Compound & Symmetry & System & experiment & Functional & Remark & Result \\
\hline
cubic K2SnCl6 & Fm-3m & - & formation enthalpy -1482 kJ/mol (powder, 298 K, experimental value quoted from the HSC Chemistry 8 database) & SCAN & doubtful: it includes the strain energy of another functional's geometry & formation energy from the elements -1.70 eV per atom \\
rhombohedral potassium metaniobate & - & - & - & WC & - & electron effective mass m* 0.90 m_e \\
RuAl$_{2}$ & I4/mmm & under 8 GPa & - & GGA-PBE & - & atomic volume 13.4 Å3/atom \\
Al2YLuO6 & I-42m & - & - & GGA-PBEsol & - & atomic volume 9.8 Å3/atom \\
ordered Hf$_{0.6}$Zr$_{0.4}$O$_{2}$ & R-3m & under 4 GPa & - & SevenNet-0 (machine-learned potential) & - & atomic volume 10.9 Å3/atom \\
HfZr2O6 & I4/mmm & at 3 GPa & - & GGA-PBEsol & - & atomic volume 10.6 Å3/atom \\
Ta2Nb2CN3 & P4/mmm & at 8 GPa & - & r²SCAN & - & average DOS within approximately ±0.2 eV of the Fermi level 0.441 states/eV per atom \\
Zr$_{3}$Mo$_{3}$C$_{2}$N$_{4}$ & P-3m1 & - & - & GGA-PBEsol & - & C33 614.9 GPa; C44 58.71 GPa; Poisson's ratio (Voigt–Reuss–Hill average) 0.337; longitudinal wave speed c$_{L}$ in a polycrystal 7.219 km/s; polycrystalline shear wave velocity 3.577 km/s; θ$_{D}$ from the mean sound velocity 531.7 K \\